SevenNet-l3i5 (machine-learned potential) gives Pb2CGe (Cm) (remark: without LO-TO splitting) a highest phonon wavenumber at q = 0 (without LO–TO splitting) of 455 cm-1. As measured, unstrained WS2 (P63/mmc) has a highest zone-centre phonon of 438.3 cm⁻¹ (powder, 300 K, infrared reflectance). GFN1-xTB (tight binding) predicts that tungstenite (WS2) (P6_3/mmc) (+1.5% (0001) biaxial strain) (remark: without LO-TO splitting) has a highest phonon wavenumber at q = 0 (without LO–TO splitting) of 440 cm-1. PBE predicts that Ruddlesden-Popper Ba2PbO4 (I4/mmm) (remark: without LO-TO splitting) has a highest phonon wavenumber at q = 0 (without LO–TO splitting) of 514 cm-1. r2SCAN gives vacancy-ordered double perovskite Rb2HfCl6 (remark: without LO-TO splitting) a highest phonon wavenumber at q = 0 (without LO–TO splitting) of 334 cm-1. PET-OMAD-S+D3(BJ) (machine-learned potential) gives a sheet of PtS2 (remark: without LO-TO splitting) a highest phonon wavenumber at q = 0 (without LO–TO splitting) of 335 cm-1. PET-OMat-S (machine-learned potential) predicts that NbWVSi6 (I4mm) (remark: without LO-TO splitting) has a highest phonon wavenumber at q = 0 (without LO–TO splitting) of 393 cm-1. PET-OMAD-S (machine-learned potential) gives rocksalt HfC (Fm-3m) (+2% (001) biaxial strain) (remark: without LO-TO splitting) a highest phonon wavenumber at q = 0 (without LO–TO splitting) of 426 cm-1. When unstrained BaO (Fm-3m) is measured, the highest zone-centre phonon is 146 cm⁻¹ (infrared TO mode). r2SCAN predicts that NiAs-type BaO (P6_3/mmc) (+0.5% (0001) biaxial strain) (remark: without LO-TO splitting) has a highest phonon wavenumber at q = 0 (without LO–TO splitting) of 429 cm-1. r2SCAN predicts that Al2AsSb (R3m) (+1% uniaxial deformation along [11-20]) (remark: without LO-TO splitting) has a highest phonon wavenumber at q = 0 (without LO–TO splitting) of 360 cm-1. SevenNet-l3i5 (machine-learned potential) predicts that Pb2ZrTiO6 (Cm) (remark: without LO-TO splitting) has a highest phonon wavenumber at q = 0 (without LO–TO splitting) of 680 cm-1. PET-OMat-S (machine-learned potential) gives Zn2TiMnO6 (P4/mmm) (remark: not the ground state; without LO-TO splitting) a highest phonon wavenumber at q = 0 (without LO–TO splitting) of 755 cm-1. r2SCAN predicts that TaWAs2 (Pmm2) (-2.4% (100) biaxial strain) (remark: without LO-TO splitting) has a highest phonon wavenumber at q = 0 (without LO–TO splitting) of 288 cm-1. LDA predicts that PbSnSbF (Amm2) (remark: doubtful; without LO-TO splitting) has a highest phonon wavenumber at q = 0 (without LO–TO splitting) of 134 cm-1. LAK gives an atomically thin sheet of BSb (remark: without LO-TO splitting) a highest phonon wavenumber at q = 0 (without LO–TO splitting) of 725 cm-1. PBEsol gives an atomically thin sheet of Ca2CuO2Br2 (isotropic in-plane strain of +0.8%) (remark: without LO-TO splitting) a highest phonon wavenumber at q = 0 (without LO–TO splitting) of 603 cm-1. MACE-MPA-0 (machine-learned potential) gives Sr3Ti2SnO9 (P4/mmm) (remark: without LO-TO splitting) a highest phonon wavenumber at q = 0 (without LO–TO splitting) of 751 cm-1. PBEsol+D3(BJ) gives Cd2HgS2Se (Cm) (remark: without LO-TO splitting) a highest phonon wavenumber at q = 0 (without LO–TO splitting) of 316 cm-1. MS2 gives GeSnO4 (Cmmm) (remark: without LO-TO splitting) a highest phonon wavenumber at q = 0 (without LO–TO splitting) of 801 cm-1. PET-OMAD-S+D3(BJ) (machine-learned potential) predicts that SrSbSe3 (R-3) (remark: without LO-TO splitting) has a highest phonon wavenumber at q = 0 (without LO–TO splitting) of 249 cm-1. PBEsol gives BaPtSi3 (I4mm) (-1.5% uniaxial deformation along [001], cell otherwise fixed) (remark: without LO-TO splitting) a highest phonon wavenumber at q = 0 (without LO–TO splitting) of 363 cm-1. PBE+D3(BJ) gives TeSe (P3_221) (+0.8% (0001) biaxial strain) (remark: without LO-TO splitting) a highest phonon wavenumber at q = 0 (without LO–TO splitting) of 175 cm-1. r2SCAN gives Sr2NbZrO6 (P4/mmm) (remark: without LO-TO splitting) a highest phonon wavenumber at q = 0 (without LO–TO splitting) of 721 cm-1. PBEsol predicts that HfZrS4 (P2_1/m) (remark: without LO-TO splitting) has a highest phonon wavenumber at q = 0 (without LO–TO splitting) of 350 cm-1. PBEsol gives HgZn3Se4 (P3m1) (remark: without LO-TO splitting) a highest phonon wavenumber at q = 0 (without LO–TO splitting) of 232 cm-1.